Computed values

At the WC level, Sc3InN4 [Pm-3m] shows a calculated lowest direct bandgap of 0.641 eV.
According to GLLB-SC, ordered Zn2Ge0.5Si0.5O4 [I-4] has a calculated lowest direct bandgap of 4.750 eV.
At the HSE06@PBE level, inverse spinel Mg2SnO4 [Imma] shows a calculated lowest direct bandgap of 4.173 eV.
At the WC level, α-MoO3 [Pnma] shows a calculated lowest direct bandgap of 2.621 eV. Measurements on MoO3 (orthorhombic alpha-MoO3, Pnma) find a smallest direct gap of 3.2 eV (nanostructure, diffuse reflectance spectroscopy).
According to GW (G0W0 from PBE), LaAgZnAs2 [P3m1] (+5.4% shear strain between [1-100] and [0001]) has a calculated lowest direct bandgap of 0.559 eV.
According to HSE06@PBE, Li3PO4 [Pnma] (-1% biaxial strain in the (001) plane) has a calculated lowest direct bandgap of 7.832 eV. As measured, unstrained Li3PO4 (γ, Pnma) has a band gap of 8.0 eV (single crystal).
At the PBE level, Al2CO [P-6m2] shows a calculated lowest direct bandgap of 1.769 eV.
At the mBJ level, Ti5SiN8 [F-43m] (biaxial ε∥ = +2%, (001) plane) shows a calculated lowest direct bandgap of 1.042 eV.
At the HSE06@PBE level, ordered Hf0.5Zr0.5O2 [P21/c] (shear strain of +1.12% between the [001] and [010] directions) shows a calculated lowest direct bandgap of 5.755 eV.
At the HSE06 level, ordered Hf0.4Zr0.4Ti0.2O2 [R-3m] shows a calculated lowest direct bandgap of 3.718 eV.
According to PBE, TiSiO4 [F-43m] (at 1.5 GPa) has a calculated lowest direct bandgap of 4.446 eV.
According to HSE06@PBE, alpha-Al2O3 [R-3c] (at 5 GPa) has a calculated lowest direct bandgap of 8.236 eV. Measurements on Al2O3 (α, R-3c) at ambient pressure find a band gap of 8.7 eV (single crystal).
According to LDA, ilmenite CdTiO3 [R-3] (+2% biaxial strain in the (0001) plane, other dimensions held) has a calculated lowest direct bandgap of 2.995 eV. Experimentally, CdTiO3 (R-3) has a band gap of 4.0 eV (film, 151.04 nm, UV-Vis transmission).
According to HSE06@PBE, SnGeO4 [P-421m] (+1.5% shear strain between [001] and [110]) has a calculated lowest direct bandgap of 2.786 eV.
According to GW (G0W0 from PBE), half-Heusler TiCoSb [F-43m] (biaxial ε∥ = -2.4%, (111) plane) has a calculated lowest direct bandgap of 2.030 eV.
At the PBE level, magnesium vanadium oxide (MgV2O6) [C2/m] shows a calculated lowest direct bandgap of 2.726 eV.
At the PBE level, ordered LiTa0.5Nb0.5O3 [R3] (at a pressure of 9 GPa) shows a calculated lowest direct bandgap of 4.127 eV.
At the HSE06@PBE level, InBN2 [R3m] (at 4 GPa) shows a calculated lowest direct bandgap of 1.848 eV.
At the r2SCAN level, Ge2Si [Cmcm] shows a calculated lowest direct bandgap of 0.450 eV.
According to PBE0, ordered TiPtGe0.5Si0.5 [R3m] (biaxial ε∥ = +1%, (11-20) plane) has a calculated lowest direct bandgap of 2.665 eV.
At the GLLB-SC level, Ti3Pt3Ge2Si [I-4m2] shows a calculated lowest direct bandgap of 1.617 eV.
At the PBEsol level, Cd2SiMoO7 [Cm] ([010] axis strained uniaxially by -2%) shows a calculated lowest direct bandgap of 2.400 eV.
At the HSE06@PBE level, ordered W0.25Mo0.75S0.75Se1.25 [P3m1] (under biaxial strain of +2.4% in the (0001) plane, other dimensions fixed) shows a calculated lowest direct bandgap of 1.795 eV.
At the HSE06@PBE level, an ultrathin sheet of tungsten telluride (WTe2) (remark: doubtful: the step to a band edge, which was taken from another method's bands, may not hold here) shows a calculated lowest direct bandgap of 1.770 eV.